DFT results

Crystal	Symmetry	System	Functional	Remark	Result	experiment
ScLuBiAlO6	R3	-	PBE	-	shear modulus (Hill average) 67.33 GPa; Young's modulus (Hill average) 175.3 GPa; elastic constant C11 272.8 GPa; elastic constant C12 134.0 GPa; elastic constant C13 89.83 GPa	-
Bi4PO4I	No. 12	-	SevenNet-l3i5 (machine-learned potential)	-	shear modulus (Hill average) 24.84 GPa; Young's modulus (Hill average) 63.33 GPa; Poisson's ratio (Hill average) 0.275; longitudinal speed of sound in a polycrystal 3.053 km/s; transverse speed of sound in a polycrystal 1.701 km/s; elastic Debye temperature 206.2 K	-
Mg2Cd4SeTe5	No. 25	-	PET-MAD-S 1.6 (machine-learned potential)	-	shear modulus (Hill average) 12.23 GPa; Young's modulus (Hill average) 33.16 GPa; Poisson's ratio (Hill average) 0.356; longitudinal speed of sound in a polycrystal 3.302 km/s; transverse speed of sound in a polycrystal 1.563 km/s; elastic Debye temperature 162.3 K	-
ordered In0.25Ga0.25Sc0.5N	No. 111	keeping the InGaAl2N4 lattice	PBE	-	shear modulus (Hill average) 23.62 GPa; Young's modulus (Hill average) 68.77 GPa; elastic constant C11 270.5 GPa; elastic constant C12 263.7 GPa; elastic constant C13 243.7 GPa	-
TiW2	I4/mmm	-	PET-OMAD-S (machine-learned potential)	-	shear modulus (Hill average) 65.29 GPa; Young's modulus (Hill average) 177.3 GPa; elastic constant C11 305.6 GPa; elastic constant C12 168.1 GPa; elastic constant C13 160.9 GPa; elastic constant C33 277.6 GPa	-
Zr2InBiTe2	No. 115	-	MACE-MPA-0 (machine-learned potential)	-	shear modulus (Hill average) 38.11 GPa; Young's modulus (Hill average) 99.27 GPa; elastic constant C11 111.4 GPa; elastic constant C12 83.74 GPa; elastic constant C13 50.82 GPa; elastic constant C33 161.4 GPa	-
anatase titanium(IV) oxide	-	-	PET-MAD-S 1.6 (machine-learned potential)	-	shear modulus (Hill average) 52.33 GPa; Young's modulus (Hill average) 143.3 GPa; energy relative to the C2/c structure -133.8 meV/atom; Poisson's ratio (Hill average) 0.369; longitudinal speed of sound in a polycrystal 8.038 km/s; transverse speed of sound in a polycrystal 3.663 km/s	TiO2 (phase not stated): transverse speed of sound = 5.13 km/s (298 K); TiO2 (rutile, P42/mnm): shear modulus = 115 GPa, Poisson's ratio = 0.28, longitudinal speed of sound = 9.15 km/s (polycrystal); TiO2 (tetragonal): Young's modulus = 287 GPa (293 K, polycrystal average from single-crystal data)
bcc elemental iron	No. 229	-	SevenNet-0 (machine-learned potential)	-	shear modulus (Hill average) 55.55 GPa; Young's modulus (Hill average) 139.6 GPa; elastic constant C11 120.8 GPa; elastic constant C12 83.13 GPa; elastic constant C44 110.1 GPa	shear modulus = 84 GPa (α, bcc), Young's modulus = 200 GPa (bcc, 298 K), C11 = 237 GPa (α, bcc, single crystal, 298 K), C12 = 141 GPa (α, single crystal), C44 = 116.6 GPa (bcc, single crystal, 300 K, adiabatic)
VHf2TaO8	No. 35	-	SevenNet-0 (machine-learned potential)	-	shear modulus (Hill average) 47.67 GPa; Young's modulus (Hill average) 132.0 GPa; Poisson's ratio (Hill average) 0.384; longitudinal speed of sound in a polycrystal 5.580 km/s; transverse speed of sound in a polycrystal 2.421 km/s; elastic Debye temperature 353.7 K	-
Cu4SnAs	No. 99	-	MACE-MPA-0 (machine-learned potential)	-	shear modulus (Hill average) 22.96 GPa; Young's modulus (Hill average) 63.84 GPa; elastic constant C11 130.4 GPa; elastic constant C12 74.40 GPa; elastic constant C13 78.90 GPa; elastic constant C33 150.4 GPa	-
yttrium orthoniobate	No. 65	-	SevenNet-0 (machine-learned potential)	-	shear modulus (Hill average) 56.11 GPa; Young's modulus (Hill average) 150.3 GPa; Poisson's ratio (Hill average) 0.339; longitudinal speed of sound in a polycrystal 6.851 km/s; transverse speed of sound in a polycrystal 3.378 km/s; elastic Debye temperature 470.4 K	-
Nb5MoC3P3	P3m1	-	PET-MAD-S 1.6 (machine-learned potential)	-	shear modulus (Hill average) 109.4 GPa; Young's modulus (Hill average) 283.2 GPa; elastic constant C11 352.6 GPa; elastic constant C12 127.3 GPa; elastic constant C13 181.8 GPa; elastic constant C33 395.1 GPa	-
CoPt3Ni4Si8	No. 8	-	SevenNet-0 (machine-learned potential)	-	shear modulus (Hill average) 40.29 GPa; Young's modulus (Hill average) 111.7 GPa; Poisson's ratio (Hill average) 0.386; longitudinal speed of sound in a polycrystal 5.036 km/s; transverse speed of sound in a polycrystal 2.169 km/s; elastic Debye temperature 307.4 K	-
defect chalcopyrite cadmium gallium telluride	No. 82	-	PET-OMAD-S (machine-learned potential)	-	shear modulus (Hill average) 17.71 GPa; Young's modulus (Hill average) 44.20 GPa; elastic constant C11 42.25 GPa; elastic constant C12 18.06 GPa; elastic constant C13 24.01 GPa; elastic constant C33 48.52 GPa	-
wurtzite indium monophosphide	No. 186	-	GFN1-xTB (tight binding)	-	shear modulus (Hill average) 25.76 GPa; Young's modulus (Hill average) 68.58 GPa; elastic constant C11 103.8 GPa; elastic constant C12 51.51 GPa; elastic constant C13 43.18 GPa; elastic constant C33 126.4 GPa	InP (F-43m): Young's modulus = 86 GPa; InP (zincblende, F-43m): shear modulus = 36.5 GPa (isotropic polycrystal average)
ordered AgCaSb0.5As0.5	No. 25	-	MACE-MPA-0 (machine-learned potential)	-	shear modulus (Hill average) 18.41 GPa; Young's modulus (Hill average) 47.94 GPa; Poisson's ratio (Hill average) 0.302; longitudinal speed of sound in a polycrystal 3.454 km/s; transverse speed of sound in a polycrystal 1.839 km/s; elastic Debye temperature 209.1 K	-
LuYO3	No. 156	-	MACE-MPA-0 (machine-learned potential)	-	shear modulus (Hill average) 49.01 GPa; Young's modulus (Hill average) 133.0 GPa; elastic constant C11 263.8 GPa; elastic constant C12 148.3 GPa; elastic constant C13 104.1 GPa; elastic constant C33 191.9 GPa	-
GaAlSe3	No. 148	-	PBEsol	-	shear modulus (Hill average) 26.34 GPa; Young's modulus (Hill average) 70.86 GPa; elastic constant C11 128.5 GPa; elastic constant C12 62.72 GPa; elastic constant C13 44.10 GPa; elastic constant C33 129.4 GPa	-
tritin tetranitride	No. 220	-	LDA	-	shear modulus (Hill average) 56.83 GPa; Young's modulus (Hill average) 145.1 GPa; elastic constant C11 143.1 GPa; elastic constant C12 90.46 GPa; elastic constant C44 94.54 GPa	Sn3N4 (γ, spinel, Fd-3m): shear modulus = 64 GPa (nanoindentation)
B3 titanium(IV) carbide	-	-	r²SCAN	-	shear modulus (Hill average) 46.66 GPa; Young's modulus (Hill average) 128.4 GPa; elastic constant C11 207.7 GPa; elastic constant C12 154.9 GPa; elastic constant C44 68.40 GPa	TiC (Fm-3m): shear modulus = 186 GPa (single crystal, 298 K, carbon-deficient, C/Ti 0.91), Young's modulus = 462 GPa (298 K, average value)
lithium hydride	No. 225	-	SCAN	-	shear modulus (Hill average) 43.32 GPa; Young's modulus (Hill average) 92.85 GPa; elastic constant C11 82.52 GPa; elastic constant C12 12.93 GPa; elastic constant C44 50.15 GPa	shear modulus = 35.6 GPa (powder, ultrasonic pulse-echo), Young's modulus = 79.3 GPa (polycrystal, 298 K, 7Li isotope, Voigt average of single-crystal constants, ultrasound), C11 = 63.6 GPa (single crystal, ultrasonic sound velocity), C12 = 15 GPa (single crystal, 298 K, natural Li isotopes, adiabatic), C44 = 42.4 GPa (single crystal, ultrasonic sound velocity)
boron nitride	No. 187	initial structure: P-6m2	rev-vdW-DF2	-	shear modulus (Hill average) 96.32 GPa; Young's modulus (Hill average) 235.1 GPa; elastic constant C11 889.1 GPa; elastic constant C12 201.2 GPa; elastic constant C13 -0.58 GPa	BN (hexagonal, P63/mmc): Young's modulus = 84 GPa (ceramic, hot-pressed, parallel direction); BN (zincblende, F-43m): shear modulus = 410 GPa (ceramic, resonance ultrasound spectroscopy with micromechanics correction)
PdNi3Ge2Si2	Pm	-	SevenNet-l3i5 (machine-learned potential)	-	shear modulus (Hill average) 39.73 GPa; Young's modulus (Hill average) 109.2 GPa	-
Ga3Al3N5Sb	Cm	-	PET-OMAD-S (machine-learned potential)	-	shear modulus (Hill average) 70.26 GPa; Young's modulus (Hill average) 178.1 GPa	-
ordered Sn0.5Si0.5O2	No. 216	-	MACE-MPA-0+D3(BJ) (machine-learned potential)	-	shear modulus (Hill average) 24.68 GPa; Young's modulus (Hill average) 68.57 GPa; elastic constant C11 118.5 GPa; elastic constant C12 95.21 GPa; elastic constant C44 40.61 GPa; Poisson's ratio (Hill average) 0.389	-
ZrPtSe4	No. 10	-	PET-OMAD-S+D3(BJ) (machine-learned potential)	-	shear modulus (Hill average) 24.79 GPa; Young's modulus (Hill average) 63.58 GPa; Poisson's ratio (Hill average) 0.282	-
Sn3GeO8	P2/m	-	rigid-ion Morse (force field)	-	shear modulus (Hill average) 123.3 GPa; Young's modulus (Hill average) 313.6 GPa; Poisson's ratio (Hill average) 0.271; longitudinal speed of sound in a polycrystal 7.592 km/s; transverse speed of sound in a polycrystal 4.253 km/s; elastic Debye temperature 628.0 K	-
aluminium	-	-	SevenNet-l3i5 (machine-learned potential)	-	shear modulus (Hill average) 17.54 GPa; Young's modulus (Hill average) 48.85 GPa; elastic constant C11 103.6 GPa; elastic constant C12 62.06 GPa; elastic constant C44 15.66 GPa	shear modulus = 27.2 GPa (A1 (fcc), polycrystal), Young's modulus = 70 GPa (bulk), C11 = 108 GPa (fcc, single crystal, 298 K), C12 = 60.9 GPa (fcc, single crystal), C44 = 28.4 GPa (cubic, single crystal)
GaAlP2	P-4m2	-	r2SCAN+D3(BJ)	-	shear modulus (Hill average) 53.76 GPa; Young's modulus (Hill average) 135.2 GPa; elastic constant C11 175.1 GPa; elastic constant C12 35.98 GPa; elastic constant C13 68.31 GPa	-
ordered Si0.5Sn0.5	No. 194	-	GFN1-xTB (tight binding)	doubtful: it relaxed to a cell whose proportions differ from the given one's by over 8%	shear modulus (Hill average) 23.92 GPa; Young's modulus (Hill average) 64.74 GPa; elastic constant C11 85.34 GPa; elastic constant C12 84.21 GPa; elastic constant C13 119.7 GPa; elastic constant C33 179.6 GPa	-
MoNbN2	No. 123	-	PET-OMat-S (machine-learned potential)	-	shear modulus (Hill average) 79.79 GPa; Young's modulus (Hill average) 220.1 GPa; elastic constant C11 403.9 GPa; elastic constant C12 342.1 GPa; elastic constant C13 167.2 GPa; elastic constant C33 572.0 GPa	-
scacchite (manganese dichloride)	-	-	vdW-DF-C09	not the ground state	shear modulus (Hill average) 14.62 GPa; Young's modulus (Hill average) 37.72 GPa; elastic constant C11 70.06 GPa; elastic constant C12 23.99 GPa; elastic constant C13 15.83 GPa; elastic constant C33 35.45 GPa	-